LaCu2Au4 in I4/mmm / r²SCAN / nearest-neighbour Cu–Cu distance 2.62 angstrom / nearest-neighbour Au–Au distance 2.80 angstrom / shortest La–Au bond length 2.99 angstrom
monoclinic C$_3$H$_{12}$Ag$_2$Br$_2$N$_6$S$_3$ in P2/c / r2SCAN+rVV10 / m$_e$* 0.74 m_0
monoclinic LaYO$_2$(O$_2$) in Cm / r²SCAN / Pugh's ratio B/G 2.46 / longitudinal speed of sound 6.17 km/s / speed of sound (transverse waves) 3.17 km/s / mean sound velocity v$_m$ 3.55 km/s / T$_{Debye}$ 437 K / κ$_L$,min 1.2 W/(m K)
Au6GaGe in P-1 / r²SCAN / ħω_p (intraband, unscreened) 6.20 eV / smallest principal Drude plasma energy ħω_p 6.02 eV / plasmonic figure of merit −ε′/ε″ at 633 nm 0.54 / solar-weighted absorptance of an optically thick sample 30 % / daylight transmittance of a 10 nm film 19 % / hyperbolic bandwidth 0.00 eV
Hf3ZrO8 in I-42m / r²SCAN / zz component of the Zr electric-field-gradient tensor in its principal axis system 5.96 ×10²¹ V/m² / Zr-site field-gradient asymmetry parameter 0.00 / absolute value of the nuclear quadrupole coupling constant of zirconium 25.3 MHz / highest zero-field quadrupole resonance frequency of the Zr nuclei 7.60 MHz
triclinic CoMnB$_2$O$_5$ in P-1 / r2SCAN+U shifted to the HSE06 gap / n(589 nm) at 33° from the a axis 1.72 / index of refraction at 36° to the b-axis for a wavelength of 589 nm 1.79 / refractive index at 589 nm at 42° to the c axis 1.81
orthorhombic Ca$_2$BiO$_2$(AsO$_4$) in Cmc2$_1$ / r²SCAN / number of electrons in occupied 4p states per As atom 1.2 / barycentre of the filled part of the As 4p band referenced to the valence band edge E$_v$ -5.01 eV / number of electrons in occupied 2p states per O atom 5.1 / barycentre of the filled part of the O 2p band referenced to the valence band edge E$_v$ -2.46 eV
rhombohedral Fr$_4$HgP$_2$ in R-3m / r2SCAN+rVV10 / computed electronic band gap 0.6 eV
tetragonal Mg$_3$FePt$_4$ in P4/mmm / r²SCAN / mean net atomic charge of Mg from Bader analysis 1.62 e / mean net atomic charge of Fe from Bader analysis 0.91 e / mean net atomic charge of Pt from Bader analysis -1.44 e
UTe2Br in C2/m / r2SCAN+rVV10 / number of electrons in occupied 6d states per U atom 2.6 / number of electrons in occupied 5f states per U atom 2.9 / occupied U 5f band center relative to the Fermi level -0.95 eV / number of electrons in occupied 5s states per Te atom 1.7 / occupied Te 5s band center relative to the Fermi level -10.67 eV / number of electrons in occupied 5p states per Te atom 4.1
monoclinic TlGdSiSe$_4$ in P2$_1$ / r2SCAN+rVV10 / number of electrons in occupied 3p states per Si atom 2.3 / number of electrons in occupied 4p states per Se atom 4.5 / barycentre of the filled part of the Se 4p band referenced to the valence band edge E$_v$ -1.94 eV
VNi5In in P4/mmm / r²SCAN / L* value 87 / a* -1 / b* (CIELAB color) 2 / chroma (C*$_{ab}$) 3
orthorhombic Cu$_2$PtSn in Pmmn / r²SCAN / Im ε$_{inter}$ at ħω = 0.5 eV 63 / Im ε$_{inter}$ at ħω = 0.75 eV 33 / Im ε$_{inter}$ at ħω = 1 eV 21 / Im ε$_{inter}$ at ħω = 1.25 eV 13 / Im ε$_{inter}$ at ħω = 1.5 eV 11 / Im ε$_{inter}$ at ħω = 2 eV 12
trigonal SrZrTeO$_6$ in P-31c / r²SCAN / Pugh's ratio B/G 2.13 / longitudinal speed of sound 5.56 km/s / speed of sound (transverse waves) 2.99 km/s / mean sound velocity v$_m$ 3.34 km/s / T$_{Debye}$ 404 K / κ$_L$,min 1.1 W/(m K)
Ba2PdPtO6 in P-3m1 / r²SCAN / m$_e$* 2.00 m_0
Rb3CaMg2Br9 in P-3m1 / r2SCAN+rVV10 / m$_e$* 0.34 m_0
monoclinic Co$_2$Te$_5$ in C2/c / r²SCAN / shortest Co–Te bond length 2.55 angstrom
Fe6GaAl in P4/mmm / r²SCAN / partial DOS of Fe 3d states at E$_F$ per eV and Fe atom 0.39 / partial DOS of Ga 4s states at E$_F$ per eV and Ga atom 0.027 / partial DOS of Ga 4p states at E$_F$ per eV and Ga atom 0.26 / partial DOS of Al 3p states at E$_F$ per eV and Al atom 0.24
tetragonal ZrTaMnRu in P4mm / r²SCAN / L* value 79 / a* -1 / b* (CIELAB color) -2 / chroma (C*$_{ab}$) 2
orthorhombic Zr$_6$ON$_2$ in Pnnm / HSE06 / computed electronic band gap 0.0 eV
orthorhombic TiV$_2$Ga in Ama2 / r²SCAN / Bader volume averaged over Ti sites 11.7 Å³ / Bader volume averaged over V sites 13.9 Å³ / Bader volume averaged over Ga sites 19.6 Å³
tetragonal BaLaTi$_2$O$_6$ in P4/mmm / r2SCAN+U / net magnetic moment μ 0.1 μB per atom
trigonal SrMgPt$_2$Ge$_2$ in P-3m1 / r²SCAN / hyperbolic bandwidth 0.82 eV / average interband ε₂ between 800 and 2500 nm 18
tetragonal ordered LaCo$_2$Ge$_{0.5}$Si$_{1.5}$ in P4mm / r²SCAN / number of electrons in occupied 5d states per La atom 2.3 / occupied La 5d band center relative to the Fermi level -2.86 eV / number of electrons in occupied 4f states per La atom 0.2 / occupied La 4f band center relative to the Fermi level -1.96 eV / number of electrons in occupied 3d states per Co atom 7.9 / occupied Co 3d band center relative to the Fermi level -2.03 eV
YNi2Al in Pmmn / r²SCAN / ħω_p (intraband, unscreened) 4.56 eV / smallest principal Drude plasma energy ħω_p 3.04 eV / energy of the lowest-lying plasmon 13.68 eV / plasmonic figure of merit −ε′/ε″ at 633 nm 0.53 / solar-weighted absorptance of an optically thick sample 36 % / daylight transmittance of a 10 nm film 32 %
orthorhombic Ta$_8$Pt in Fmmm / r²SCAN / Bader volume averaged over Ta sites 17.0 Å³ / Bader volume averaged over Pt sites 22.3 Å³
hexagonal Mg$_2$Si in P-62m / HSE06 / computed electronic band gap 0.0 eV [experiment: Mg2Si (Fm-3m): band gap 0.77 eV (extrapolated to 0 K)]
orthorhombic Tb$_3$Ir$_2$Ge$_3$ in Cmcm, 193Ir Mössbauer spectrum / r²SCAN / Ir isomer shift relative to Ir metal 0.52 mm/s
orthorhombic NaLiB$_4$O$_7$ in Fdd2 / r2SCAN shifted to the HSE06 gap / n$_a$(589 nm) 1.60 / refractive index along the b axis at 589 nm 1.59 / real part of the refractive index for E ∥ c at 589 nm 1.55
tetragonal CeAgAsO in P4/nmm / r²SCAN / plasmonic figure of merit −ε′/ε″ at 633 nm 0.70 / solar-weighted absorptance of an optically thick sample 51 % / daylight transmittance of a 10 nm film 67 % / hyperbolic bandwidth 0.00 eV / average interband ε₂ between 800 and 2500 nm 31
tetragonal Mg$_2$Zr in I4/mmm / r²SCAN / maximum spin moment within an atomic sphere 0.51 Bohr magnetons
tetragonal HfZr$_2$P$_2$ in P4/mbm / r²SCAN / absolute value of the nuclear quadrupole coupling constant of zirconium 16.7 MHz / highest zero-field quadrupole resonance frequency of the Zr nuclei 4.97 MHz / zz component of the P electric-field-gradient tensor in its principal axis system 2.26 ×10²¹ V/m² / P-site field-gradient asymmetry parameter 0.14